Computed values

Formula & Space group & System & Theory & Remark & Calculated band gap [eV] & measured \\
\hline
InSb & Cmcm & at 1 GPa & AM05 & - & 0.00 & InSb (sphalerite, F-43m) at ambient pressure: band gap 0.17 eV (300 K, direct) \\
InGa$_{3}$N$_{2}$As$_{2}$ & Cmm2 & - & vdW-DF2 & - & 0.00 & - \\
ZrIr$_{2}$SiGe & I4mm & uniaxial strain ε = -1.5% along [001] & GGA-PBEsol & - & 0.00 & - \\
RbTaF$_{6}$ (rubidium hexafluorotantalate) & Cmme & at 2.5 GPa & HSE06@PBE & - & 6.92 & - \\
Pb$_{2}$CGe & R3m & uniaxially strained by +1.5% along [0001], zero transverse strain & WC & - & 0.00 & - \\
Mn13CoIr2 & P4/mmm & - & r²SCAN & doubtful: it relaxed to a cell whose proportions differ from the given one's by over 8% & 0.00 & - \\
RbCaVI$_{2}$Cl$_{4}$ & C2 & FM ordering & B3LYP & doubtful & 2.75 & - \\
TiNi5As & P4/mmm & - & PBEsol+DMFT & - & 0.00 & - \\
MgS & P3m1 & - & r²SCAN+D4 & - & 4.19 & - \\
C$_{12}$H$_{24}$N$_{2}$Te$_{2}$ & P-1 & - & HSE06+D3(BJ) & - & 1.67 & - \\
Ca$_{4}$Ir$_{2}$Pt$_{2}$AlGa & C2 & - & HISS & - & 0.00 & - \\
UPdAs$_{2}$ & P4/nmm & - & HSE12s & - & 0.00 & - \\
Sn$_{2}$Si$_{5}$C$_{6}$Ge & R3m & at 7.5 GPa & GGA-PBEsol & - & 0.00 & - \\
C$_{14}$H$_{14}$N$_{4}$O$_{4}$ & P-1 & - & LDA & - & 1.49 & - \\
Nb$_{6}$AlSb & Pm-3 & - & PBEsol+DMFT & - & 0.00 & - \\
bromoform (CHBr$_{3}$) & P6$_{3}$ & at 4.5 GPa & TASK & - & 4.37 & - \\
CO2 & R-3c & at 0.5 GPa & mBEEF & - & 7.30 & - \\
orthorhombic BaSi2 & Pnma & +2.4% biaxial strain in the (100) plane & GW (G0W0 from r²SCAN) & - & 1.45 & unstrained BaSi2 (Pnma): band gap 1.3 eV \\
CsRbBr$_{2}$I$_{4}$ & R-3m & - & LDA & - & 1.21 & - \\
C$_{7}$BrF$_{4}$N & Pna2$_{1}$ & - & HSE06+D3 & - & 4.44 & - \\
Li3GaN2 & Ia-3 & -2% biaxial strain in the (110) plane & DD-RSH-CAM+SOC & - & 4.52 & unstrained Li3GaN2 (Ia-3): optical gap 4.15 eV (optical absorbance) \\
Mn4HgO5 & I4/m & spins alternating (001) planes & r²SCAN & - & 0.00 & - \\
Mo$_{3}$PtS$_{7}$Te & Pm & - & OFR2 & - & 0.00 & - \\
HfNiGa$_{2}$ & Cmcm & - & r²SCAN & - & 0.00 & - \\
ordered Ta$_{1.75}$Nb$_{0.25}$Au & I4mm & - & v2-sregTM & - & 0.00 & - \\
C4H20Cl6Ir2O6 & P-1 & +3% uniaxial strain along [100], other dimensions held & r²SCAN+rVV10+SOC & - & 2.36 & - \\
Bi$_{2}$SiN$_{2}$O$_{2}$ & P-3m1 & - & GGA-PBEsol & - & 0.84 & - \\
CaYCo$_{2}$Ga & Imm2 & - & PBEsol+DMFT & - & 0.00 & - \\
C$_{6}$H$_{6}$Se$_{4}$ & P2$_{1}$ & at 1.5 GPa & DD-r²SCANH+SOC & - & 1.92 & - \\
PbAl2HfO6 & Amm2 & - & HSE & - & 4.79 & - \\
Cu$_{2}$GeS$_{3}$ (copper germanium sulfide) & Cm & - & HSE12 & - & 0.00 & Cu2GeS3 (Cc): band gap 1.59 eV (exciton photoluminescence) \\
Cs2UCl6 (dicesium uranium hexachloride) & P-3m1 & - & HSEsol & doubtful & 0.00 & optical gap 3.17 eV (single crystal, UV absorption at 200-400 nm) \\